Computed values

Formula; Space group; Case; Method; Remark; Result; measured
TaPt₂; Immm, orthorhombic; external pressure of 12 GPa; r2SCAN meta-GGA; -; lowest optical phonon at the zone centre (negative if imaginary) 117.7 cm⁻¹; -
VRu2Si; Fm-3m; -; DFT-LDA; not the ground state; lowest optical phonon at the zone centre (negative if imaginary) 226.9 cm⁻¹; -
BiPSe3; R3m; at 3 GPa; DFT-LDA; -; lowest optical phonon at the zone centre (negative if imaginary) 67.76 cm⁻¹; -
Ti₂Mg; Cmcm, orthorhombic; same cell size and shape as Ti₂In; DFT (PBEsol); -; lowest optical phonon at the zone centre (negative if imaginary) 47.10 cm⁻¹; -
Y₃Fe₂Zn; P4/mmm, tetragonal; -; HISS; doubtful; lowest optical phonon at the zone centre (negative if imaginary) 79.11 cm⁻¹; -
YZrIr2Al; I-4m2; -1.2% uniaxial strain along [001]; r2SCAN meta-GGA; -; lowest optical phonon at the zone centre (negative if imaginary) 84.83 cm⁻¹; -
Zr₃CN; R-3, rhombohedral; -; DFT (PBEsol); -; "lowest optical phonon at the zone centre (negative if imaginary) 137.1 cm⁻¹; resistivity from phonons at 300 K (in the basal plane) 87.35 μΩ cm; resistivity from phonons at 300 K (along c) 72.43 μΩ cm; electron-phonon coupling constant λ 0.677; electrons' mean free path at 300 K 2.039 nm"; -
HfSi₄C₅; P3m1, trigonal; -; r2SCAN meta-GGA; -; "lowest optical phonon at the zone centre (negative if imaginary) 36.99 cm⁻¹; mean electronic relative permittivity 8.610; long-wavelength refractive index (mean over directions) 2.934"; -
Pb₂HgSSe₂; P3m1, trigonal; same cell size and shape as Cd₂HgSSe₂; r2SCAN meta-GGA; doubtful: a control may not isolate what it is meant to, or may not be quite as described; lowest optical phonon at the zone centre (negative if imaginary) -33.51 cm⁻¹; -
ordered Ga₀.₄Al₀.₆P₀.₆As₀.₄; R3m, rhombohedral; -; MACE-MPA-0 (machine-learned potential); -; lowest optical phonon at the zone centre (negative if imaginary) 50.44 cm⁻¹; -
Ir₅Si; Cmmm, orthorhombic; -; HSE06 hybrid DFT; -; lowest optical phonon at the zone centre (negative if imaginary) 72.53 cm⁻¹; -
Ta₂CrIr; P4/mmm, tetragonal; external pressure of 16 GPa; DFT (PBEsol); -; lowest optical phonon at the zone centre (negative if imaginary) 119.3 cm⁻¹; -
Pt₂PdCu₃; P4/mmm, tetragonal; -; EAM (force field); doubtful: it relaxed to a cell whose proportions differ from the given one's by over 8%; lowest optical phonon at the zone centre (negative if imaginary) 61.21 cm⁻¹; -
HgGa₄P₄Se; R3m, rhombohedral; (0001)-plane biaxial strain: +1.5%, cell clamped out of plane; HSE06 hybrid DFT; -; lowest optical phonon at the zone centre (negative if imaginary) 29.07 cm⁻¹; -
Rb2ScCl5; P4/mmm; -; r2SCAN meta-GGA; -; "lowest optical phonon at the zone centre (negative if imaginary) 37.84 cm⁻¹; mean electronic relative permittivity 2.519; long-wavelength refractive index (mean over directions) 1.587; birefringence (extraordinary less ordinary index) 0.038"; -
ordered AlP₀.₆Sb₀.₄; R3m, rhombohedral; ε_biax = -4.5% in the (10-10) plane; r2SCAN meta-GGA; -; lowest optical phonon at the zone centre (negative if imaginary) 36.04 cm⁻¹; -
Ca₂MgSe₃; Immm, orthorhombic; -; DFT (PBEsol); -; lowest optical phonon at the zone centre (negative if imaginary) 92.20 cm⁻¹; -
bismuthinite (Bi₂S₃); Pnma, orthorhombic; shear strain of +1.2% between the [010] and [100] directions; HSE06+D3; -; lowest optical phonon at the zone centre (negative if imaginary) 14.26 cm⁻¹; -
ordered Hg₀.₈Zn₀.₂Se₀.₄Te₀.₆; R3m, rhombohedral; ε_biax = -3% in the (11-20) plane; DFT (PBEsol); doubtful: differences from other cells or methods may come from unequal k-meshes, smearings or other settings; lowest optical phonon at the zone centre (negative if imaginary) 14.46 cm⁻¹; -
GaGeP; P3m1; +1.5% shear strain between [0001] and [11-20]; HSE06 hybrid DFT; -; lowest optical phonon at the zone centre (negative if imaginary) 66.74 cm⁻¹; -
ordered Ba₀.₅Ca₀.₅S; P6₃/mmc, hexagonal; -; r2SCAN+D3(BJ)-ATM; -; "lowest optical phonon at the zone centre (negative if imaginary) 61.85 cm⁻¹; mean electronic relative permittivity 4.653; long-wavelength refractive index (mean over directions) 2.157; birefringence (extraordinary less ordinary index) 0.079"; -
beta-MgAgSb; P4/nmm, tetragonal; ε_biax = +1.5% in the (100) plane; CHGNet 0.3.0 (machine-learned potential); -; lowest optical phonon at the zone centre (negative if imaginary) 39.63 cm⁻¹; -
Ag₄Al₃; Immm, orthorhombic; ε_biax = -1% in the (001) plane; PET-MAD-S 1.6 (machine-learned potential); -; lowest optical phonon at the zone centre (negative if imaginary) 50.03 cm⁻¹; -
LiLaS₂; R3m, rhombohedral; -; PET-MAD-S 1.6 (machine-learned potential); -; lowest optical phonon at the zone centre (negative if imaginary) 92.44 cm⁻¹; -
Ge2BiGaSe5; Cm; -; DFT (PBEsol); -; lowest optical phonon at the zone centre (negative if imaginary) -119.4 cm⁻¹; -
YTa₂Ge₂; I4/mmm, tetragonal; -; MACE-MPA-0 (machine-learned potential); -; lowest optical phonon at the zone centre (negative if imaginary) 86.22 cm⁻¹; -
ScRuNiIn; F-43m, cubic; -; GAM; -; lowest optical phonon at the zone centre (negative if imaginary) 176.2 cm⁻¹; -
AuSn₂Sb; R-3m, rhombohedral; (0001)-plane biaxial strain: +3%, cell clamped out of plane; PET-OMAD-S (machine-learned potential); -; lowest optical phonon at the zone centre (negative if imaginary) 54.46 cm⁻¹; -
Sc₂Se; P6₃mc, hexagonal; -; DFT (PBEsol); -; lowest optical phonon at the zone centre (negative if imaginary) 62.08 cm⁻¹; -
alpha-BeO; -; -; PBEsol+D3(BJ); -; "lowest optical phonon at the zone centre (negative if imaginary) 324.5 cm⁻¹; mean electronic relative permittivity 3.125; long-wavelength refractive index (mean over directions) 1.768; birefringence (extraordinary less ordinary index) 0.019"; electronic permittivity = 3 (alpha, 300 K, approximate), refractive index = 1.719 (hexagonal, 293 K), size of the birefringence = 0.015 (bromellite, at 589 nm)
SrHOBr; P6₃mc, hexagonal; same cell size and shape as SrHOCl; r2SCAN meta-GGA; -; "lowest optical phonon at the zone centre (negative if imaginary) 44.54 cm⁻¹; mean electronic relative permittivity 2.971; long-wavelength refractive index (mean over directions) 1.724; birefringence (extraordinary less ordinary index) -0.007"; -
tetragonal ZnP₂; -; shear strain of +1.5% between the [001] and [100] directions; DFT (PBEsol); -; "lowest optical phonon at the zone centre (negative if imaginary) 57.51 cm⁻¹; mean electronic relative permittivity 10.32; long-wavelength refractive index (mean over directions) 3.212"; unstrained ZnP2 (P41212): refractive index = 3.28 (single crystal, at 632.8 nm, in the basal plane, 293 K)